Calculated properties

At the DFT-PBE level, high-temperature hexagonal CsCuCl3 (space group P63/mmc) (at 3 GPa) shows a lattice parameter along the a axis of 6.965 Å, a unit cell dimension c of 5.839 Å, a D_calc of 4.100 g/cm^3, a mean nearest-neighbor separation of 2.640 Å, a shortest center-to-vertex distance in the Cl coordination polyhedron of 2.429 Å and a maximum first-shell bond length around chlorine of 2.429 Å. Experiment gives CsCuCl3 (α, P63/mmc) at ambient pressure a = 7.212, c = 6.141 Å (single crystal, 430 K, X-ray diffraction).

According to DFT-PBEsol, W₂Mo₂SSe₇ (space group Cm) ((100) in-plane biaxial strain of +1.5%) has a harmonic mean of the directional hole effective masses of 0.770 mₑ.

According to DFT (r2SCAN), CoNi₃Si₈ (space group C2/m) (+2% equibiaxial strain in (100), other strain components zero) has a density of states N(E) averaged over approximately E_F ± 0.4 eV of 0.190 states/eV per atom.

According to DFT-PBE, LaAlO₃ (space group P3m1) has a formation energy from the elements of -2.8 eV atom⁻¹. When LaAlO3 (perovskite, R-3c) is measured, the formation enthalpy is -1801.6 kJ/mol, or -3.7345 eV/atom (298 K).

At the HSE06@PBE level, GaAlS₃ (space group Pmn2₁) shows a theoretical band gap of 2.6 eV.

According to DFT-PBEsol, Li₂W₂O₇ (space group P-1) ((001) in-plane biaxial strain of -1%) has a V/N of 12 Å³/atom. Experimentally, unstrained Li2W2O7 (P-1) has a volume of 12.26 Å³/atom (diffraction).

According to PET-OMAD-S (machine-learned potential), MgW₂ (space group Fd-3m) has a lowest Γ-point phonon frequency excluding acoustic modes (imaginary reported as negative) of 109.3 cm^-1.

At the GFN1-xTB (tight binding) level, Rh (space group Fm-3m) shows a polycrystalline P-wave velocity of 5.065 km s⁻¹, a shear sound speed (polycrystalline) of 2.674 km s⁻¹ and a Debye temperature from elastic constants of 367.3 K. As measured, Rh (Fm-3m) has a longitudinal speed of sound of 6190 m/s (fcc, 293 K), a transverse speed of sound of 3470 m/s, or 3.47 km/s and a Debye temperature of 480 K (compiled low-temperature limit).

At the DFT (LDA) level, Co₂AlCu (space group P-6m2) shows a density of states N(E) averaged over approximately E_F ± 0.2 eV of 1.315 states/eV per atom, an average Fermi velocity of 2.027 10⁵ m/s, a spin polarization near E_F of -36.39 % and a largest single-site spin moment (m_max) of 0.763 μ_B.

According to DFT-PBEsol, Zr₅HfCN₅ (space group P3m1) has a lattice parameter along the a axis of 3.232 Å, a unit cell dimension c of 15.78 Å, a D_calc of 8.340 g/cm^3, a mean nearest-neighbor separation of 2.275 Å, a shortest center-to-vertex distance in the Hf coordination polyhedron of 2.261 Å and a maximum first-shell bond length around hafnium of 2.288 Å.

According to DFT-PBE, goethite (HFeO₂) (space group Pnma) ((001) in-plane biaxial strain of -0.75%) (remark: not the ground state) has a maximum first-shell bond length around oxygen of 1.997 Å and a lattice strain Δd/d_0 of the (001) planes of 0.175 %.

According to PET-OMat-S (machine-learned potential), Sb₂AlP₃ (space group Cm) has a V/N of 21 Å³/atom.

At the DFT (r2SCAN) level, wurtzite CdTe (space group P63mc) shows a theoretical E_g (direct) of 1.107 eV. When CdTe (P63mc) is measured, the band gap is 1.47 eV (film, UV-Vis absorption).

According to DFT-PBE, L12 Ni₃Pt (space group Pm-3m) has a D_calc of 12.62 g/cm^3, a mean nearest-neighbor separation of 2.585 Å, a lattice parameter along the a axis of 3.655 Å and an average Pt-site bond length (12 nearest neighbors) of 2.585 Å. Experimentally, it has a = 3.646 Å (295 K).

At the DFT (LDA) level, VSn3S8 (space group P2/m) (+0.75% uniaxial strain along [100]) shows a total magnetic moment per atom of 0.1 μB per atom.

At the PBE+D3(BJ) level, TiS₂ (space group P-3m1) (+2.4% [1-100] uniaxial strain) shows a strain averaged over the two transverse directions of -0.411 %.

At the DFT-PBE level, Rb₄Au₇Sn₂ (space group R-3m) ((11-20) in-plane biaxial strain of +2.25%) shows a unit cell dimension c of 30.20 Å, a D_calc of 7.731 g/cm^3, a mean nearest-neighbor separation of 2.993 Å, a shortest center-to-vertex distance in the Au coordination polyhedron of 2.662 Å, a maximum first-shell bond length around gold of 2.835 Å and a lattice strain Δd/d_0 of the (11-20) planes of -2.543 %. Measurements on unstrained Rb4Au7Sn2 (R-3m) find a = 6.801, c = 29.09 Å (diffraction).

At the DFT-PBEsol level, LuYHg6 (space group R-3m) shows a formation energy from the elements of -0.4 eV atom⁻¹.

At the DFT (r2SCAN) level, TaTi₃Si₄ (space group Pmmm) (at 4.5 GPa) shows a lattice parameter along the a axis of 3.548 Å, a b lattice parameter of 4.296 Å, a unit cell dimension c of 7.529 Å, a D_calc of 6.321 g/cm^3, a mean nearest-neighbor separation of 2.579 Å and a shortest center-to-vertex distance in the Ta coordination polyhedron of 2.612 Å.

At the DFT-PBE level, ordered Sn₀.₇₅Ge₀.₂₅O₂ (space group Cmmm) (remark: doubtful: it includes the strain energy of another functional's geometry) shows a formation energy from the elements of -1.4 eV atom⁻¹.

According to PET-MAD-S 1.6 (machine-learned potential), ZrTi₂Hf₂N₅ (space group R3m) has a bulk modulus of 233 GPa.

At the DFT-PBEsol level, MgHg₃ZnTe₅ (space group Imm2) ((100) in-plane biaxial strain of -1.5%) (remark: doubtful: the gap is so narrow that the bands may be crossed or inverted) shows a theoretical band gap of 0.1 eV.

At the PBE+D3(BJ) level, TiSSe (space group P6₃mc) shows a D_calc of 4.417 g/cm^3, a mean nearest-neighbor separation of 2.451 Å, a lattice parameter along the a axis of 3.416 Å, a unit cell dimension c of 11.82 Å and an average Ti-site bond length (6 nearest neighbors) of 2.477 Å.

At the DFT-PBE level, TiPdSi₂ (space group P2₁/m) ((100) in-plane biaxial strain of +1.6%) shows a density of states N(E) averaged over approximately E_F ± 0.2 eV of 0.354 states/eV per atom, a strain-induced change in total energy of 3.853 meV atom⁻¹ and a mean in-plane normal stress in the tension-positive convention of 2.625 GPa.

At the MACE-MPA-0 (machine-learned potential) level, SrTiO3 (space group P4mm) (at 6 GPa) shows a V/N of 12 Å³/atom. Experimentally, SrTiO3 (Pm-3m) at ambient pressure has a volume of 11.91 Å³/atom (diffraction).

At the hybrid DFT (HSE06) level, CdMnSeTe (space group Cm) (+0.75% uniaxial strain along [100]) shows a theoretical band gap of 1.6 eV.

At the optB88-vdW level, MnFeSe2 (space group P-3m1) (remark: doubtful) shows a density of states N(E) averaged over approximately E_F ± 0.2 eV of 0.420 states/eV per atom and a spin polarization near E_F of 23.71 %.

According to DFT-PBEsol, Cd₆SSe₅ (space group P3m1) has an elastic stiffness c33 of 84.32 GPa, an elastic stiffness c44 of 13.13 GPa, a Poisson's ratio (Voigt–Reuss–Hill average) of 0.369, a polycrystalline P-wave velocity of 3.645 km s⁻¹, a shear sound speed (polycrystalline) of 1.662 km s⁻¹ and a Debye temperature from elastic constants of 184.7 K.

According to DFT (LDA), GeBi₂Sb₂Te₇ (space group P-3m1) (-1.5% [11-20] uniaxial strain) has a theoretical band gap of 0.2 eV.

At the DFT-PBEsol level, ordered Hf₀.₅Zr₀.₅O₂ (space group Pc) (ε = +2.25% along [001], all other strain components zero) shows a mean nearest-neighbor separation of 2.076 Å, a shortest center-to-vertex distance in the Hf coordination polyhedron of 2.038 Å and a maximum first-shell bond length around hafnium of 2.268 Å.

According to RPBE, TaWMo₂ (space group P2/m) ((001) in-plane biaxial strain of -1%) has a V/N of 17 Å³/atom.

According to rev-vdW-DF2, Zr₂TiMoS₈ (space group P2/m) (ε = +2% along [100], all other strain components zero) has a mean nearest-neighbor separation of 2.470 Å, a shortest center-to-vertex distance in the Mo coordination polyhedron of 2.462 Å and a maximum first-shell bond length around molybdenum of 2.472 Å.